According to HSE06, BaAl₂HfO₆ [P4/mmm, No. 123] (at 1.5 GPa) has a computed smallest direct gap of 4.001 eV.
According to HSE06@PBE, ordered Mg₀.₂₅Zn₀.₇₅S [P3m1, No. 156] (-2.4% uniaxial strain parallel to [0001]) has a computed smallest direct gap of 3.595 eV. Experimentally, Mg0.25Zn0.75S (alloy, P63mc) has a band gap of 3.95 eV (film, 300 K, optical transmission).
At the HSE06@PBE level, ordered CdS₀.₅Se₀.₅ [P4̄m2, No. 115] (+3% equibiaxial strain in (001)) shows a computed smallest direct gap of 1.506 eV.
At the WC level, Sr₂MgB₂O₆ [C2/m, No. 12] (+1.5% biaxial strain parallel to (010), zero out-of-plane strain) shows a computed smallest direct gap of 4.290 eV. Experimentally, unstrained Sr2MgB2O6 (C2/m) has an optical gap of 7.21 eV (single crystal, UV cut-off edge in transmission).
According to HSE06@PBE, WMoSe2Te2 [P3m1] (at 0.5 GPa) has a computed smallest direct gap of 1.783 eV.
According to WC, NaLaZr2O6 [Imm2] (+2% uniaxial strain along [010]) has a computed smallest direct gap of 3.874 eV.
According to LDA, SrSnS₃ [R3m, No. 160] (at 6 GPa) has a computed smallest direct gap of 0.838 eV.
At the PBEsol level, ordered In₀.₇₅Al₀.₂₅P₀.₅As₀.₅ [Cm, No. 8] (+3% equibiaxial strain in (100)) shows a computed smallest direct gap of 0.337 eV.
At the HSE06 level, RbCuPb₂Cl₆ [P4/mmm, No. 123] shows a computed smallest direct gap of 2.652 eV.
According to HSE06, Cu4SnAs10 [R3m] has a computed smallest direct gap of 0.986 eV.
According to HSE06@PBE, Sn2S3O12 [R-3] (-1% biaxial strain in the (0001) plane) has a computed smallest direct gap of 4.257 eV.
According to PBEsol+U, CO₂ (carbon dioxide) [P4₂/mnm, No. 136] (at 4.5 GPa) has a computed smallest direct gap of 1.320 eV.
At the PBE0@PBE level, ordered W₀.₇₅Mo₀.₂₅O₃ [Amm2, No. 38] (+2.4% uniaxial strain parallel to [010]) shows a computed smallest direct gap of 2.576 eV.
At the PBEsol level, Al₆Sb₅Bi [P4̄m2, No. 115] shows a computed smallest direct gap of 0.887 eV.
At the GW (G0W0 from PBE) level, KNO₂ (potassium nitrite) [Imm2, No. 44] shows a computed smallest direct gap of 6.987 eV.
According to WC, LaCuOSe (lanthanum copper oxyselenide) [P4/nmm, No. 129] (+2% uniaxial strain parallel to [100]) has a computed smallest direct gap of 1.367 eV. As measured, unstrained LaCuOSe (P4/nmm) has a band gap of 2.82 eV.
At the GW (G0W0 from PBE) level, InGa₂BN₄ [Pm, No. 6] shows a computed smallest direct gap of 2.214 eV.
At the r²SCAN level, ordered WS₀.₅Se₁.₅ [P3m1, No. 156] shows a computed smallest direct gap of 1.365 eV.
According to HSEsol, a sheet of SiSSe (on the lattice of GeSSe) has a computed smallest direct gap of 2.125 eV.
According to HSE06@PBE, Rb₂GeS₃ [C2/m, No. 12] (+4.5% equibiaxial strain in (001)) has a computed smallest direct gap of 3.459 eV.
According to GW (G0W0 from LDA), ordered Sn₀.₅Si₀.₅O₂ [Cmmm, No. 65] (+1% biaxial strain parallel to (010), zero out-of-plane strain) has a computed smallest direct gap of 3.932 eV.
According to HSEsol, zinc blende Si₀.₅Ge₀.₅ [F4̄3m, No. 216] (+3.6% biaxial strain parallel to (110), zero out-of-plane strain) has a computed smallest direct gap of 1.500 eV.
At the HSE06@PBE level, Li2HfWO6 [C2] shows a computed smallest direct gap of 5.318 eV.
At the LDA level, HfSn2GeO8 [Cmm2] (+3% uniaxial strain along [100]) shows a computed smallest direct gap of 1.788 eV.